## Zr$_{2}$AgAs$_{4}$ in P$\bar{4}$m2
OFR2 results
volume: 19.5 Å³ per atom

## Sc$_{3}$B$_{4}$ in Immm
DFT (PBEsol) results
volume: 11.7 Å³ per atom

## Mo3Ni in Cmmm
AM05 results
volume: 14.1 Å³ per atom

## β-BeO
DFT-LDA results
volume: 7.0 Å³ per atom
lab value: volume 6.97 Å³/atom (diffraction)

## Li$_{2}$BeS$_{2}$ in Ibam
DFT (PBEsol) results
volume: 14.4 Å³ per atom

## TiCu$_{2}$ in P6/mmm
DFT (r2SCAN) results
volume: 13.0 Å³ per atom

## RuIr5 in Cmmm
r²SCAN+rVV10 results
volume: 14.0 Å³ per atom

## Y2Rh2PbSi in Imma
PET-OMat-S (machine-learned potential) results
volume: 21.3 Å³ per atom

## LaRu$_{2}$P$_{2}$ in I4/mmm
BEEF-vdW results
volume: 17.9 Å³ per atom

## Ti$_{2}$CN in Pmmn
DFT-LDA results
volume: 9.4 Å³ per atom

## Ca6SeSTe4 in No. 12
DFT (r2SCAN) results
volume: 29.7 Å³ per atom

## anatase TiO$_{2}$, -0.8% [001] uniaxial strain
DFT (r2SCAN) results
volume: 11.4 Å³ per atom
lab value: unstrained TiO2 (I41/amd): volume 12.01 Å³/atom (diffraction)

## Si$_{4}$C$_{3}$Ge in P$\bar{4}$3m, external pressure of 8 GPa
MS2 results
volume: 12.2 Å³ per atom

## CsCl-type CsH in Pm-3m
AFQMC results
volume: 26.6 Å³ per atom
lab value: CsH (Fm-3m): volume 32.40 Å³/atom (diffraction)

## HfTi$_{3}$Ga$_{2}$ in P$\bar{3}$m1
DFT (r2SCAN) results
volume: 16.8 Å³ per atom

## Mo2W3C5 in Amm2
DFT (r2SCAN) results
volume: 10.4 Å³ per atom